Task: estimate the DFT-HSE06 result for SnPtO4 in P-421m, tetragonal.
Answer: κ_ph at room temperature along the most thermally conductive direction, from the BTE at the HSE06 level 43.45 W m⁻¹ K⁻¹

Q: What does r2SCAN+rVV10 give for CdBa2Se3 in Pnma, orthorhombic?
A: The B_0 is 41 GPa.

Q: What does DFT-r2SCAN give for Au3Pt9Zr9Y3Sb16 in R3, rhombohedral?
A: The volume is 21.9 Å³ per atom.

Task: estimate the DFT-r2SCAN result for OsHf2Mg in Fm-3m, cubic.
Answer: G 68 GPa and E 177 GPa

Q: What does DD-RSH-CAM with spin-orbit coupling give for Be4HgI10 in P1, triclinic?
A: The offset of the lowest direct gap above the band gap calculated with DD-RSH-CAM is 0.00 eV.

Q: What does DFT-r2SCAN give for cubic BiO2?
A: The calculated bandgap energy is 0.00 eV.
Measurements on BiO2 (C2/c) find an optical gap of 2.0 eV (at an unstated temperature).

Q: What does DFT-PBEsol give for IrFe3YAs12 in R-3, rhombohedral?
A: The mass per unit volume is 7.87 g/cm³ and the energy relative to the most stable decomposition products is -2 meV atom⁻¹.

Task: estimate the r2SCANh result for ScSbS3 in R3c, rhombohedral.
Answer: E_form -1.21 eV/atom

Q: What does a switching path (energies and Berry phases in r2SCAN) give for Ti2KSbO6 in Pma2, orthorhombic?
A: The intrinsic coercive field is 12.4 MV/cm.

Task: estimate the r2SCAN+rVV10 result for the W3Ta2Ge2Si8 (105) surface in I4/mmm, tetragonal.
Answer: E_surf 2.37 J/m^2

Task: estimate the DFT-HSE06 result for W2VB6 in R-3m, rhombohedral.
Answer: calculated bandgap energy 0.00 eV

Task: estimate the r2SCAN+rVV10 result for Bi4AgTe2 in P-3m1, trigonal.
Answer: E_form -0.11 eV/atom

Q: What does r2SCAN+rVV10 give for SnCoFeTa2Sb in R3m, rhombohedral?
A: The total magnetic moment per atom is 0.00 Bohr magnetons per atom.

Task: estimate the DFT-r2SCAN result for the Rh2MnSc (101) surface in P4/mmm, tetragonal.
Answer: E_surf 2.00 J/m^2

Task: estimate the Meep, on r2SCAN result for Sc2Os3Si in P63/mmc.
Answer: WGP ER (λ = 365 nm) 32.5 dB and wire-grid transmission for the passed polarisation at 365 nm 66 %

Q: What does r2SCAN+U give for VCa2O4 in Pbam, orthorhombic?
A: The calculated bandgap energy is 1.58 eV.